{"compound": "InAl2P3", "space_group": "Cmc21", "system": "(100) surface, 12.0 Å film", "method": "PBE+D3(BJ)", "calculated minimum direct band gap [eV]": 2.136}
{"compound": "θ-alumina", "space_group": "C2/m, no. 12", "method": "HSE06 hybrid DFT", "calculated minimum direct band gap [eV]": 6.617, "lab value": "Al2O3 (α (sapphire), R-3c): band gap 8.8 eV"}
{"compound": "zinc-blende silicon carbide(110) surface", "system": "7.7 Å film with H-terminated surfaces", "method": "HSE06@PBE", "calculated minimum direct band gap [eV]": 3.163, "lab value": "bulk SiC (3C, F-43m): smallest direct gap 5.8 eV (X5v-X1c critical point transition, assigned with band calculation, reflectivity)"}
{"compound": "LiBaGaP2", "space_group": "I-4m2", "system": "(100) surface, 7.9 Å film", "method": "HSE06@PBE", "calculated minimum direct band gap [eV]": 1.071}
{"compound": "indium gallium oxide InGaO3", "system": "(100)-oriented film, slab thickness of about 13 Å, indexed in the ordered cell, In atoms nearest the surface replaced with Al", "method": "HSE06@PBE", "calculated minimum direct band gap [eV]": 3.669}
{"compound": "hexagonal cadmium sulfide (CdS)", "space_group": "P6_3/mmc, no. 194", "system": "(11-20) face, thickness t = 11.5 Å", "method": "revPBE", "calculated minimum direct band gap [eV]": 1.392, "lab value": "bulk CdS (hexagonal, P63mc): band gap 2.42 eV"}
{"compound": "rhombohedral BiNaSSe", "space_group": "R3m, no. 160", "method": "HSE06@PBE", "calculated minimum direct band gap [eV]": 2.078}
{"compound": "monoclinic arsenic triselenide (As2Se3)", "space_group": "C2/m, no. 12", "method": "PBE+D3(BJ)", "calculated minimum direct band gap [eV]": 0.610, "lab value": "As2Se3 (phase not stated): smallest direct gap 2.2 eV (single crystal, optical absorption and photoconduction)"}
{"compound": "tetragonal ordered Zr0.5Hf0.5O2(100) surface", "space_group": "I-4m2, no. 119", "system": "thickness t = 4.0 Å", "method": "HSE06@PBE", "calculated minimum direct band gap [eV]": 6.559}
{"compound": "InGaPAs", "space_group": "Pmn21", "system": "(100) surface, 6.2 Å film", "method": "HSE06@PBE", "calculated minimum direct band gap [eV]": 1.149}
{"compound": "trigonal ordered In0.5Al0.5N(11-20) surface", "space_group": "P3m1, no. 156", "system": "thickness t = 6.7 Å", "method": "DFT-LDA", "calculated minimum direct band gap [eV]": 1.160, "lab value": "In0.5Al0.5N (alloy, wurtzite, P63mc): optical gap 2.56 eV (film, sputtered on sapphire, degenerate n-type 10^20-10^21 cm-3, Burstein-Moss shifted)"}
{"compound": "NiAs-type magnesium telluride(10-10) surface", "space_group": "P6_3/mmc, no. 194", "system": "thickness t = 11.0 Å", "method": "HSEsol", "calculated minimum direct band gap [eV]": 2.296, "lab value": "bulk MgTe (F-43m): band gap 3.5 eV (quoted in the Experimental column of Table 1)"}
{"compound": "monoclinic ordered Ga0.4Al0.6P0.6As0.4(010) surface", "space_group": "Cm, no. 8", "system": "thickness t = 7.8 Å", "method": "HSE06@PBE", "calculated minimum direct band gap [eV]": 2.203}
{"compound": "α-cristobalite SiO2", "space_group": "P43212", "system": "(001) surface, 12.0 Å film", "method": "HSE06@PBE", "calculated minimum direct band gap [eV]": 5.802, "lab value": "bulk SiO2 (P42/mnm): optical gap 8.75 eV (single crystal, 290 K, optical absorption threshold)"}
{"compound": "monoclinic PtS3Se3Sn2", "space_group": "Cm, no. 8", "system": "free-standing 2D crystal, 1-layer-thick film", "method": "rVV10", "calculated minimum direct band gap [eV]": 1.086}
{"compound": "orthorhombic ordered Si0.5Ge0.5(100) surface", "space_group": "Pnma, no. 62", "system": "9.8 Å film with H-terminated surfaces", "method": "HSE06 hybrid DFT", "calculated minimum direct band gap [eV]": 1.379}
{"compound": "rhombohedral Al2CS(11-20) surface", "space_group": "R3m, no. 160", "system": "thickness t = 8.7 Å", "method": "r2SCAN meta-GGA", "calculated minimum direct band gap [eV]": 1.095}
{"compound": "monoclinic PtS2Se2Sn", "space_group": "Pm, no. 6", "method": "DFT-LDA", "remark": "doubtful: it relaxed to a cell whose proportions differ from the given one's by over 8%", "calculated minimum direct band gap [eV]": 0.370}
{"compound": "tetragonal gallium aluminum arsenide GaAl2As3(100) surface", "space_group": "I-4m2, no. 119", "system": "thickness t = 4.1 Å", "method": "HSE06@PBE", "calculated minimum direct band gap [eV]": 2.492}
{"compound": "ilmenite cadmium titanate(10-11) surface", "system": "thickness t = 8.7 Å", "method": "r2SCAN meta-GGA", "calculated minimum direct band gap [eV]": 3.136, "lab value": "CdTiO3 (R-3): band gap 4.0 eV (film, 151.04 nm, UV-Vis transmission)"}
{"compound": "scheelite calcium tungstate", "method": "DFT (PBEsol)", "calculated minimum direct band gap [eV]": 3.905}
{"compound": "hexagonal bismuth tellurochloride (BiTeCl)", "space_group": "P6_3mc, no. 186", "system": "free-standing 2D crystal, 3 ML", "method": "PBE+D3(BJ)", "calculated minimum direct band gap [eV]": 0.344, "lab value": "BiTeCl (P63mc): band gap 0.77 eV (an absorption edge that doping may raise slightly, at 5 K, by infrared transmission, on thin flakes)"}
{"compound": "rhombohedral yttrium bismuth telluride YBiTe3", "space_group": "R3m, no. 160", "method": "HSE06@PBE", "calculated minimum direct band gap [eV]": 1.225}
{"compound": "monoclinic In3SSe2", "space_group": "Cm, no. 8", "system": "free-standing 2D crystal, 1-layer-thick film", "method": "rev-vdW-DF2", "calculated minimum direct band gap [eV]": 1.702}